DFT (PBEsol) gives Ba4Hf3O10 (barium hafnium oxide) (I4/mmm) a Hill shear modulus of 80.50 GPa, a modulus of elasticity (Hill average) of 203.4 GPa, an elastic stiffness c11 of 297.2 GPa, an elastic stiffness c12 of 70.59 GPa and an elastic stiffness c13 of 74.86 GPa.

GW (G0W0 from PBEsol) predicts that V4Co4SiGe3 (P-43m) has a calculated energy band gap of 1.02 eV.

PET-OMat-S (machine-learned potential) gives SrP (strontium phosphide) (P-6m2) a V/N of 28.9 A^3/atom. As measured, SrP (P-62m) has a volume of 28.14 Å³/atom (diffraction).

DFT (r2SCAN) gives intermetallic LaNiBi (P63/mmc) a near-Fermi-level density of states (DOS, window half-width ≈ 0.2 eV) of 0.407 states/eV per atom, a Hill shear modulus of 22.94 GPa, a modulus of elasticity (Hill average) of 62.68 GPa, an elastic stiffness c11 of 118.5 GPa, an elastic stiffness c12 of 95.35 GPa and an elastic stiffness c13 of 51.66 GPa.